tetragonal Sn₅Na (No. 113) | DFT-PBEsol | lattice constant a 6.313 Å | lattice constant c 8.718 Å [experimental value: a = 6.285, c = 8.794 Å]
trigonal Sn₆C₅Ge (No. 156) | rev-vdW-DF2 | lattice constant a 3.647 Å | lattice constant c 18.78 Å
tetragonal VTiO₄ (No. 119) | DFT-PBE | lattice constant a 3.767 Å | lattice constant c 9.564 Å | density 3.984 g/cm³ | mean distance to the nearest neighbour 1.927 Å | mean distance from V to its 6 nearest neighbours 1.930 Å
WVS2Se2 (P-6m2), Bi substituting for Se, 1 in 8 | PBE+D3(BJ) | lattice constant a 3.175 Å | lattice constant c 12.71 Å | mean distance from the doped site to its 3 nearest neighbours 2.889 Å | change in volume per atom 1.329 %
CdCl2-type NiCl₂, -4.5% biaxial strain in the (0001) plane | PBE+D3(BJ) | lattice constant a 3.293 Å | lattice constant c 17.61 Å [experimental value: unstrained NiCl2 (R-3m): a = 3.48 Å]
trigonal CuSb₂GaSe₅ (No. 156) | PBE+D3(BJ) | lattice constant a 3.894 Å | lattice constant c 15.30 Å | density 6.380 g/cm³ | mean distance to the nearest neighbour 2.694 Å | mean spacing of the layers 15.30 Å
orthorhombic CuTi (No. 38) | DFT-PBE | lattice constant a 4.471 Å | lattice constant b 2.747 Å | lattice constant c 14.28 Å
PbSi5C6 (Pm) | DFT-r2SCAN | lattice constant a 5.527 Å | lattice constant b 3.178 Å | lattice constant c 7.824 Å